crystal, symmetry, case, expt., theory, remark, result
Ga₄NP₂Sb, No. 156, uniaxial [11̄00] strain of +1%, -, DFT-r2SCAN, -, lowest optical phonon at the zone centre (negative if imaginary) 47.32 cm⁻¹
BN, No. 42, sheared by +5.4% between the [001] and [010] axes, -, r²SCAN+rVV10, -, lowest optical phonon at the zone centre (negative if imaginary) 767.5 cm⁻¹
BiCu₂LaO₂Se₂, No. 99, +1% (100) biaxial strain, -, DFT-r2SCAN, -, "energy relative to the unstrained cell 1.629 meV/atom; mean in-plane stress, positive in tension 1.449 GPa"
LaSbO₄, No. 88, -, -, DFT-PBEsol, -, elastic Debye temperature 295.8 K
SrBaF₂, No. 166, -, -, DFT-PBEsol, -, lowest optical phonon at the zone centre (negative if imaginary) 72.15 cm⁻¹
KRbNa2ZrS3Se, Cm, -, -, DFT (LDA), -, energy of formation -1.34 eV/atom
WV₂O₈, No. 8, -, -, DFT-r2SCAN, -, energy of formation -2.39 eV/atom
Al3NiPt4, I4/mmm, -, -, DFT-HSE06, -, bulk modulus 218 GPa
MgCa3O4, P-43m, -, -, DFT-r2SCAN, -, lowest optical phonon at the zone centre (negative if imaginary) 163.8 cm⁻¹
RhIrBa, No. 74, -, -, DFT-HSE06, without LO-TO splitting, top optical phonon 174 cm-1
Li3HF2, Immm, -, -, DFT-HSE06, doubtful, hole mass (harmonic mean over directions) 1.357 m_e
VBa₂S₂Se₂, No. 139, -, -, PET-OMat-S (machine-learned potential), without LO-TO splitting, top optical phonon 277 cm-1
chalcopyrite BeSiN₂, -, +1.5% (100) biaxial strain, unstrained BeSiN2 (Pna21): volume 8.36 Å³/atom (diffraction), PET-OMat-S (machine-learned potential), -, volume 8.6 Å³/atom
Cu₃Rh₂Ba, No. 191, -, -, DFT-PBEsol, without LO-TO splitting, top optical phonon 241 cm-1
AlGaSSe₂, No. 9, "-4.5% biaxial strain in (001), no Poisson relaxation", -, PET-MAD-S 1.6 (machine-learned potential), without LO-TO splitting, top optical phonon 504 cm-1
BiSb₃O₆, No. 7, -, -, DFT-PBEsol, -, energy of formation -1.32 eV/atom
Bi₆In₃CaSr₂, No. 12, -, -, DFT-PBEsol, -, lowest optical phonon at the zone centre (negative if imaginary) 28.96 cm⁻¹
Ga₃InAs₃Sb, No. 6, -, -, DFT-PBEsol, -, lowest optical phonon at the zone centre (negative if imaginary) 38.61 cm⁻¹
AlGa₂P₂As, No. 119, -, -, LDA (VWN), -, mean electron mass 0.12 m_e
Rb2MgCdAs2, P-4m2, -, -, BEEF-vdW, -, energy of formation -0.53 eV/atom
Al₂GaN₃, No. 119, -1% (001) biaxial strain, -, DFT (LDA), -, volume 10.4 Å³/atom
Hf₃CN₂, No. 71, -, -, DFT-r2SCAN, -, density 13.39 g/cm³; mean distance to the nearest neighbour 2.270 Å; lattice constant a 3.230 Å; lattice constant b 4.556 Å; lattice constant c 9.704 Å; mean distance from the C site to its 6 nearest neighbours 2.267 Å
ScGe₂, No. 63, uniaxial [001] strain of +1.2%, "unstrained ScGe2 (Cmcm): band gap 0 eV (a metal, no gap)", MS1, -, calculated band gap 0.00 eV
Ga₄Pb₃SrO₁₀, No. 1, -, -, DFT-PBEsol, -, volume 13.5 Å³/atom
NbTaC₂, No. 160, -, -, SevenNet-0 (machine-learned potential), -, lowest optical phonon at the zone centre (negative if imaginary) 127.5 cm⁻¹
Zn₃Ag₃PdCo₂Sc₃, No. 44, -, -, DFT-HSE06, doubtful, energy of formation -0.37 eV/atom
BSiPN4, R3, +4.5% biaxial strain in the (10-10) plane, -, sX-LDA, -, calculated smallest direct gap 5.280 eV
ZrTiGe2Sb2, P4mm, -, -, HISS, -, calculated band gap 0.00 eV
Hf₂CP, No. 194, -, -, MACE-MPA-0 (machine-learned potential), -, volume 15.1 Å³/atom
HfSi₅C₆, No. 146, -, -, DD-r²SCANH, -, calculated smallest direct gap 3.201 eV
AlIn₂YN₄, No. 82, -, -, CAM-B3LYP, -, calculated smallest direct gap 5.505 eV
Al₂In₃PAs₄, No. 160, -, -, DFT-r2SCAN, -, mean electron mass 0.07 m_e